Crystal & Space group & Case & Theory & Remark & Result & experiment \\
\hline
RbTa(AsO4)2 & P-3m1 & - & HSE06 & - & magnetic moment 0.00 Bohr magnetons per atom & - \\
rhombohedral K2Sn2O3 & R-3m & - & r2SCAN+rVV10, averaged at 300 K & - & ⟨mh*⟩ 0.23 m0 & - \\
CaSnS2 & R-3m & - & vdW-DF3-opt2 & - & density 3.87 g/cm^3 & - \\
HgSCN & C2/m & - & r2SCAN+D4 & - & enthalpy of formation 0.24 eV/atom & - \\
Ac2MgTl & Fm-3m & - & PBE & - & enthalpy of formation -0.23 eV/atom & - \\
Ta3GaB4 & Pmmn & - & r²SCAN & - & magnetic moment 0.00 Bohr magnetons per atom & - \\
NiAs-type ZrTe & P63/mmc & - & r2SCAN+rVV10 & - & average volume per atom 23.9 Å3/atom & volume 22.49 Å³/atom (diffraction) \\
PbBeO2 & C2221 & - & DD-r2SCANH with spin-orbit coupling & - & calculated bandgap energy 3.65 eV & - \\
CoO2H & R-3m & - & PBEsol & - & density 5.07 g/cm^3 & density 4.92 g/cm³ (NaHF2 type, X-ray density, X-ray powder diffraction) \\
La3VC3 & Cmcm & - & r²SCAN & - & magnetic moment 0.00 Bohr magnetons per atom & - \\
Ca2RhH6 & Fm-3m & - & phonons alone in r2SCAN, at 300 K & - & mean free path of conduction electrons at 300 K with the r2SCAN meta-GGA 18.3 nm & - \\
Li2SbTe5 & P4/mmm & wavelength: 800, thickness: 10 & PBEsol & - & variation of reflectance R with polarisation at 800 nm 4 points & - \\
SrPdAs & P63/mmc & - & phonons alone in PBEsol, at 300 K & - & electronic mean free path ℓ at T = 300 K 4.5 nm & - \\
SrCaNF & R3m & - & DD-r2SCANH with spin-orbit coupling & - & DD-r²SCANH Eg(min. direct) − Eg(fundamental) 0.02 eV & - \\
CuAu-type NaBi & - & - & r2SCAN+rVV10 & - & enthalpy of formation -0.39 eV/atom & formation enthalpy -15.6 kcal/mol (298 K) \\
CaMgTi2O6 & P21/m & - & r²SCAN & - & magnetic moment 0.00 Bohr magnetons per atom & - \\
LuSnSbO6 & P312 & - & HSE06 & - & enthalpy of formation -2.16 eV/atom & - \\
Rb3GaO3 & C2/m & - & HSE06 & - & average volume per atom 20.3 Å3/atom & - \\
LiIO2F2 & Imma & - & r2SCAN+rVV10 & with a line 89% as strong at 212 cm⁻¹ & position of the strongest Raman peak between 120 and 400 cm⁻¹ 141 cm^-1 & - \\
Hf4ON4 & I4/m & - & r²SCAN & - & enthalpy of formation -2.15 eV/atom & - \\
SrB4O7 (strontium tetraborate) & Pmn21 & - & r²SCAN & - & r2SCAN high-frequency relative permittivity 3.03 & - \\
Cu3TaTe3Se & R3m & - & r²SCAN & - & electronic part of the relative permittivity (εel) 7.97; minimum optical phonon frequency at q = 0 64 cm^-1; ω_max(Γ) with LO–TO splitting 272 cm^-1; 1/ε∞ − 1/ε_0 0.0046 & - \\
ThRh3B2 & P6/mmm & - & r2SCAN+rVV10 & - & average volume per atom 13.5 Å3/atom & - \\
Ba3BeO3Te & P63/mmc & - & r2SCAN with independent particles and HSE06's gap, at long wavelengths & - & zero-frequency birefringence at the independent-particle level 0.071; n(0) (IPA) 1.98 & - \\